First-principles data

Formula	Space group	System	Theory	Remark	Result	measured
MgNiO(BO3)	P21/c	-	r2SCAN+U	-	calculated min. direct gap 0.94 eV	-
LaTh<sub>2</sub>As<sub>3</sub>Te	P2<sub>1</sub>2<sub>1</sub>2<sub>1</sub>	-	DFT-HSE06	-	calculated band gap E<sub>g</sub> 0.57 eV	-
Cu<sub>2</sub>ZrRuO<sub>6</sub>	P2/m	-	DFT-r2SCAN	-	average volume per atom 12.0 Å³ per atom	-
FeSO<sub>4</sub>·5H<sub>2</sub>O	P-1	-	r2SCAN+rVV10	the magnetic order is undecided	maximum local moment m<sub>max</sub> 3.45 Bohr magnetons; net magnetization 0.26 T; magnetic energy difference ΔE = E<sub>other</sub> − E<sub>FM</sub> (lowest-energy other order) 0.0 meV per magnetic atom	-
MnInO(AsO<sub>4</sub>)	P1	-	r2SCAN+U+rVV10	-	maximum local moment m<sub>max</sub> 4.19 Bohr magnetons; net magnetization 0.00 T; magnetic energy difference ΔE = E<sub>other</sub> − E<sub>FM</sub> (lowest-energy other order) -13 meV per magnetic atom	-
In<sub>3</sub>As<sub>5</sub>F<sub>12</sub>	Cc	-	r2SCAN+rVV10	-	bulk modulus 55 GPa	-
Ge<sub>4</sub>TeSe<sub>3</sub>(21-31) surface	R3m	-	r2SCAN+rVV10	perhaps lowered by a distortion	surface energy 0.40 J/m2	-
SbTeSe	C2/m	-	vdW-DF3-opt2	-	E<sub>f</sub> -0.11 eV/atom	-
Ti2Nb3Fe10Sn5	Imm2	-	DFT-r2SCAN	-	net magnetic moment μ 0.00 μ_B/atom	-
NiIr<sub>2</sub>O<sub>6</sub>	P321	-	DFT-r2SCAN	-	net magnetic moment μ 0.19 μ_B/atom	-
polar orthorhombic ZrO<sub>2</sub>	-	-	DFT-PBEsol	-	bulk modulus 208 GPa	ZrO2 (phase not stated): bulk modulus 212 GPa
Cd3Cr9TeS15	P1	(110) surface	DFT-r2SCAN	-	surface energy 0.72 J/m2	-
CdI2-type HfTe<sub>2</sub>	-	-	r2SCAN+D4	-	G-modulus 19 GPa; E-modulus 44 GPa	-
Hf2N2Te	Cmc21	-	DFT-HSE06	-	E<sub>f</sub> -1.34 eV/atom	-
NbV2O6	Pc	-	r2SCAN+U	-	average volume per atom 10.7 Å³ per atom	-
C49 HfSi<sub>2</sub>	-	nonmagnetic calculation	DFT-r2SCAN	-	E<sub>f</sub> -0.56 eV/atom	-
Ta3B	R-3c	(01-12) surface	DFT-r2SCAN	-	WF 3.28 eV	-
Mo<sub>3</sub>GaC<sub>2</sub>	R-3m	-	DFT-r2SCAN	-	average volume per atom 12.4 Å³ per atom	-
Mn2VO6	P21/c	-	r2SCAN+U	-	E<sub>f</sub> -2.06 eV/atom	-
Bi<sub>2</sub>ZrO<sub>5</sub>	P1	-	r2SCAN+rVV10	-	average volume per atom 15.4 Å³ per atom	-
Bi<sub>2</sub>Co<sub>2</sub>O<sub>5</sub>	Pca2<sub>1</sub>	-	r2SCAN+U+rVV10	-	E<sub>f</sub> -1.27 eV/atom	-
SmMgAu4Al5	I-4m2	-	DFT-PBEsol	-	density ρ 8.63 g/cm³; energy relative to the most stable decomposition products 34 meV atom⁻¹; electronic density of states at the Fermi level N(E<sub>F</sub>) 0.35 per eV per atom	-
BaCr<sub>2</sub>Te<sub>4</sub>	Pmmn	-	DFT-r2SCAN	the magnetic order is undecided	maximum local moment m<sub>max</sub> 3.20 Bohr magnetons; net magnetization 0.00 T; magnetic energy difference ΔE = E<sub>other</sub> − E<sub>FM</sub> (lowest-energy other order) -1 meV per magnetic atom	-
CoGaSb₂	P2₁/c	-	r2SCAN+rVV10	-	net magnetic moment μ 0.00 μ_B/atom	-
Ra<sub>2</sub>Sb<sub>2</sub>Te<sub>3</sub>(01-18) surface	R-3m	-	r2SCAN+rVV10	-	surface energy 0.42 J/m2	-
Cr<sub>2</sub>W<sub>2</sub>N<sub>3</sub>	P-3m1	-	DFT-r2SCAN	-	G-modulus 161 GPa; E-modulus 412 GPa	-
Nb<sub>2</sub>Te<sub>5</sub>	Cmcm	-	r2SCAN+rVV10	-	E<sub>f</sub> -0.45 eV/atom	-
CuGa<sub>2</sub>AsSe<sub>2</sub>	I-4m2	-	DFT-r2SCAN	-	average volume per atom 22.1 Å³ per atom	-
ClO<sub>2</sub>F	P2<sub>1</sub>2<sub>1</sub>2<sub>1</sub>	-	diffusion Monte Carlo on cohesion (with LDA's fixed nodes)	-	cohesive energy E<sub>coh</sub> from diffusion quantum Monte Carlo 1.94 eV/atom	-
KInSe<sub>2</sub>	I4/mcm	-	r2SCAN+rVV10	-	calculated min. direct gap 2.29 eV	KInSe2 (C2/c): optical gap 2.71 eV (at an unstated temperature, from a Tauc plot of absorption, on a film)
Zr<sub>3</sub>Be<sub>4</sub>B<sub>4</sub>	I4/mmm	-	DFT-r2SCAN	-	average volume per atom 10.6 Å³ per atom	-
lithiomarsturite (LiCa<sub>2</sub>Mn<sub>2</sub>Si<sub>5</sub>O<sub>14</sub>(OH))	-	-	r2SCAN+U	-	calculated min. direct gap 3.83 eV	-